TlInSe2 (space group P63/mmc) by HSE -> calculated least direct gap 1.25 eV [experiment: TlInSe2 (TlSe type, I4/mcm): smallest direct gap 1.36 eV (single crystal, forbidden direct transition, extrapolated to zero pressure, optical absorption)]
CuTiKAs$_2$ (space group I$\bar{4}$m2, #119) by HSE -> calculated least direct gap 1.53 eV
ThSnI6 (space group P-31c) by r2SCAN+rVV10 -> calculated least direct gap 2.31 eV
sulvanite Cu3VS4 (space group P-43m) by r²SCAN -> calculated least direct gap 1.53 eV
Sn$_3$PO$_4$F$_3$ (space group R3, #146) by GGA-PBE -> calculated least direct gap 4.01 eV [experiment: band gap 4.31 eV (powder, 295 K, diffuse reflectance)]
Mg$_3$SiO$_5$ (space group R$\bar{3}$, #148) by r²SCAN -> calculated least direct gap 5.65 eV
K3Ag3As2 (space group R-3m) by HSE -> calculated least direct gap 1.64 eV
Ni3Si(BO3)2(CO3)2 (space group R-3) by r²SCAN -> calculated least direct gap 2.98 eV